DFT results

According to r2SCAN meta-GGA, AcBiNb2O8 (C2) has a theoretical min. direct gap of 3.57 eV.
At the HSE06 hybrid DFT level, Ba2TiTeO6 (Fm-3m) shows a theoretical min. direct gap of 2.45 eV, a crystal density of 6.42 g/cm3 and an energy relative to competing phases of 164 meV per atom.
At the r2SCAN meta-GGA level, LiGdS2 (R-3m, no. 166) shows a theoretical min. direct gap of 2.33 eV.
At the HSE06 hybrid DFT level, low-cristobalite AlPO4 (C222_1, no. 20) shows a theoretical min. direct gap of 7.47 eV.
At the r2SCAN+rVV10 level, LiSbS2 (C2/c, no. 15) shows a theoretical min. direct gap of 0.51 eV.
At the HSE06 hybrid DFT level, Cs2Ca(SeO3)2 (R-3m, no. 166) shows a theoretical min. direct gap of 5.98 eV.
At the HSE06 hybrid DFT level, TlBS2 (R-3c) shows a theoretical min. direct gap of 2.70 eV.
According to HSE06+D3, KCdSb (Pnma, no. 62) has a theoretical min. direct gap of 0.92 eV and a crystal density of 5.35 g/cm3.
According to HSE06 hybrid DFT, LiTlSe (Pnma, no. 62) has a theoretical min. direct gap of 1.87 eV, a crystal density of 6.83 g/cm3 and an energy relative to competing phases of 58 meV per atom.
At the r2SCAN+rVV10 level, GaCrS2 (Cm) shows a theoretical min. direct gap of 1.32 eV.
According to HSE06+D3, KLiTe (Pnma, no. 62) has a theoretical min. direct gap of 3.73 eV, a crystal density of 3.66 g/cm3 and an energy relative to competing phases of 22 meV per atom.
At the r2SCANh level, K2Cd(TeO3)2 (R-3m, no. 166) shows a theoretical min. direct gap of 4.77 eV, a theoretical electronic band gap Eg with SOC included of 4.76 eV and a crystal density of 4.60 g/cm3.
At the HSE06 hybrid DFT level, PbO (P4/nmm, no. 129) shows a theoretical min. direct gap of 2.97 eV. Experiment gives it a smallest direct gap of 2.84 eV (300 K, optical absorption).
At the HSE06 hybrid DFT level, LiBeF3 (Fmmm, no. 69) shows a theoretical min. direct gap of 9.91 eV.
According to HSE06 hybrid DFT, LiCuNb2O6 (R3, no. 146) has a theoretical min. direct gap of 2.40 eV.
According to HSE06 hybrid DFT, natroxalate (Na2C2O4) has a theoretical min. direct gap of 5.20 eV.
According to r2SCAN meta-GGA, K4SiO4 (P2_1/c, no. 14) has a theoretical min. direct gap of 3.72 eV.
At the HSE06 hybrid DFT level, LiOH (P4/nmm) shows a theoretical min. direct gap of 6.15 eV.
According to HSE06 hybrid DFT, Ba2ZrTiS6 (I4/m, no. 87) has a theoretical min. direct gap of 1.24 eV.
According to HSE06 hybrid DFT, SrCaBeN2 (P4/mmm) has a theoretical min. direct gap of 1.74 eV.
At the r2SCAN+rVV10 level, LuYO3 (R3c, no. 161) shows a theoretical min. direct gap of 4.74 eV.
At the PBE0 level, ScSiO2(PO4) (P1) shows a theoretical min. direct gap of 7.85 eV and a crystal density of 2.43 g/cm3.
According to HSE06 hybrid DFT, AgNbMoO6 (Cm, no. 8) has a theoretical min. direct gap of 2.41 eV.
According to HSE06 hybrid DFT, ordered LiI0.5Cl0.5 (P3m1, no. 156) has a theoretical min. direct gap of 5.01 eV.